Simulation summary

compound	symmetry	case	theory	remark	result	experiment
tetragonal Br6 Cs1 Hg2 Li1	No. 140	-	r2SCAN+rVV10	-	calculated smallest valence-to-conduction band separation at the same k-point 2.84 eV	-
tetragonal Cu1 Gd1 O1 Se1	No. 129	-	PBE	-	mass density 7.71 g/cm^3; energy above the convex hull of competing phases 5 meV atom⁻¹; atomisation energy per atom 5.18 eV per atom	-
cubic Tb1 Zn1	No. 221	-	PBE	-	volume 23 Å³/atom	volume = 22.58 Å³/atom (diffraction)
orthorhombic In1 Li1 O4 Sn1	No. 74	-	r2SCAN	-	volume 13 Å³/atom	-
tetragonal Ca1 Cu1 F1 Te1	No. 129	-	r2SCAN	-	volume 19 Å³/atom	-
CuNI	Pnnm	-	r2SCAN	the crystal is unstable	exothermicity of the O₂ uptake reaction 3.22 eV per molecule	-
tetragonal CuCl (cuprous chloride)	No. 138	spin-restricted	r2SCAN+rVV10	-	volume 21 Å³/atom	CuCl (P63mc): volume = 21.25 Å³/atom (diffraction)
tetragonal Li₂MoO₄ (dilithium molybdate)	No. 82	-	r2SCANh	-	calculated smallest valence-to-conduction band separation at the same k-point 5.70 eV; mass density 3.12 g/cm^3; energy above the convex hull of competing phases 55 meV atom⁻¹	Li2MoO4 (R-3): density = 3.03 g/cm³ (single crystal)
hexagonal S10 Ti9	No. 187	-	PBE	-	volume 16 Å³/atom	-
YAl(BO3)2	R-3	-	PBE	-	volume 10 Å³/atom	-
monoclinic Al2 Br5 Ga1 Te1	No. 6	-	HSEsol	-	magnetic moment per atom 0.0 μB per atom	-
Zr2IBr3	P-6m2	start: r²SCAN	GW (G0W0@r2SCAN)	-	calculated Eg 0.8 eV	-
CsLiF2	Fd-3m	-	r2SCAN	-	magnetic moment per atom 0.0 μB per atom	-
monoclinic Be5 Ge3 N10 Si2	No. 8	-	PBE	-	volume 9 Å³/atom	-
tetragonal Ba2 Cu1 La1 O7 Zr1	No. 107	-	r2SCAN	-	magnetic moment per atom 0.0 μB per atom	-
tetragonal Ca1 Eu1 P4 Ru4	No. 123	-	r2SCAN	-	magnetic moment per atom 0.7 μB per atom	-